crystal  symmetry  case  functional  remark  result  measured
IrPt  C2/m  (100) surface, 18.0 Å thin film  rev-vdW-DF2  -  calculated band gap 0.00 eV  -
L10 NiPt  -  -  WC  -  magnetic moment 0.53 μB/atom  Ni0.5Pt0.5 (alloy, Fm-3m): saturation moment per atom 0.22 μB (average moment per atom)
HfZr3C2N2  C2  -  WC  -  density of states within about 0.4 eV of the Fermi level 0.242 states/eV per atom  -
HfTaCN  R3m  (11-20) surface, 4.7 Å film  DFT (PBEsol)  -  surface energy 3.36 J/m2  -
AgAuSSe  R3m  (11-20) surface, 6.0 Å thin film  PW91  doubtful: it includes the strain energy of another functional's geometry  surface energy 0.07 J/m2  -
Tl3AsSe3  R3m  -  DFT (PBE)  -  volume 31.5 Å³/atom  volume 28.50 Å³/atom (diffraction)
CePd₂Si₂  I4/mmm  with -1.6% equibiaxial strain applied parallel to (001)  DFT (PBEsol)  -  lattice constant a 4.066 Å; lattice constant c 10.16 Å  unstrained CePd2Si2 (I4/mmm): a = 4.221, c = 9.896 Å (4.2 K, neutron powder diffraction)
VMn  Pm-3m  (110) surface, 4.1 Å thin film  DFT (PBE)  doubtful  work function 4.52 eV  -
PbSi₂Ge₃  Imm2  (010) surface, 6.1 Å thin film  DFT (PBEsol)  -  density of states within about 0.2 eV of the Fermi level 0.289 states/eV per atom  -
ScTaS₆  Pm  neutral S vacancy (V_S) (site 6 of 6), cell size N_atoms = 32  r2SCAN+D3(BJ)  -  mean outward shift of the defect site's first shell of neighbours 0.106 Å; largest shift of a host atom 0.120 Å  -
SnGeSe4  -  sheet  HSEsol  -  calculated widest gap near the Fermi level 0.849 eV; calculated gap between filled and empty levels 0.849 eV  -
MgCdTe₂  Cm  -  GLLB-SC  -  calculated band gap 2.41 eV  -